1. Al₅C₃N (No. 194), magnesium incorporated on the aluminum sublattice, 4f position, fractional coordinates 1/3, 2/3, 0.05: r²SCAN with HSE06 band edges transition level ε(-/0) measured from the VBM 0.08 eV, transition level ε(-/0) measured down from the CBM 2.23 eV
2. columbite CaNb₂O₆: DFT-r2SCAN formation enthalpy -3.13 eV atom⁻¹ [experimental value: formation enthalpy = -2664 kJ/mol (powder, 298.15 K)]
3. diamond-cubic Si (No. 227), hafnium hopping between interstitial positions, q = +1, unpaired electrons: 3: DFT-HSE06 (remark: If the spin changes on the way, to 1 unpaired electrons, the barrier in r2SCAN could be as low as 2.18 eV; If the spin changes on the way, to 1 unpaired electrons, the barrier in HSE06 could be as low as 2.21 eV) three-dimensional migration energy 2.56 eV
4. Tb₃CuSiSe₇ (No. 173), cobalt incorporated on the copper sublattice, Δμ at the growth limit of lowest defect ΔHf: r²SCAN with HSE06 band edges formation energy at the VBM for charge state +1 -0.35 eV, formation energy at the VBM for charge state 0 0.57 eV, formation energy at the VBM for charge state -1 2.92 eV, formation energy at the VBM for charge state -2 5.63 eV
5. La₅Si₂Bi₂ (001) (No. 64), 2 La termination above Si: r²SCAN+rVV10 surface energy 0.88 J/m²
6. Li₃SbO₄ (No. 13), tungsten incorporated on the antimony sublattice: r²SCAN with HSE06 band edges emission FWHM at room temperature for hole capture in charge state 0 0.74 eV
7. V₃B₂ (100) (No. 127), a half-occupied layer of V termination above B: DFT-r2SCAN vacuum work function 3.96 eV
8. sphalerite ZnTe, tungsten interstitial defect: DFT-HSE06 transition level ε(2+/3+) measured from the VBM 0.31 eV, transition level ε(2+/3+) measured down from the CBM 2.01 eV, transition level ε(+/2+) measured from the VBM 0.90 eV, transition level ε(+/2+) measured down from the CBM 1.42 eV, transition level ε(0/+) measured from the VBM 1.49 eV, transition level ε(0/+) measured down from the CBM 0.83 eV
9. Ba₂NCl (101̄4) (No. 166), Ba termination above NCl: r²SCAN+rVV10 average surface stress (fxx + fyy)/2 (positive in tension) 0.9 N/m
10. TaOI2 (C2/m), C on O's site, in equilibrium with the phases into which the crystal would decompose: r²SCAN+rVV10 with HSE06 band edges formation energy at the VBM for charge state -2 7.55 eV
11. ordered Mg₀.₇₅Cd₀.₂₅Te (210) (No. 215), a half-occupied layer of Mg termination above a half-occupied layer of Te, Mg (out of MgCd) and 2 Te, from the bulk band edges: DFT-HSE06 electron affinity 3.76 eV
12. CaIn₂P₂ (0001) (No. 194), In termination above P, from the bulk band edges: DFT-r2SCAN electron affinity 3.52 eV
13. BaBiBSe₄ (No. 12), barium diffusion via vacancies, ion charge: 2, path: the easiest: r²SCAN+rVV10 on a learned potential's paths migration barrier 0.95 eV
14. BiAuOTe (001) (No. 129), a half-occupied layer of Au termination above Te, from the bulk band edges: DFT-r2SCAN VBM depth below vacuum 5.10 eV
15. Zn₂Si₂As₃P (No. 5), silicon-on-zinc antisite defect, Δμ at the growth limit of lowest defect ΔHf: r²SCAN with HSE06 band edges formation energy with the Fermi level at midgap 1.52 eV
16. WMo₂Se₂S₄ (0001) (No. 156), Se termination above Mo, Se, S and W and, on the other side, S termination above Mo, S and S: r²SCAN+rVV10 mean specific surface energy 0.20 J/m², energy per unit area to cleave the crystal 24.8 meV/Å², mean surface stress (fxx + fyy)/2 (tension positive) 0.0 N/m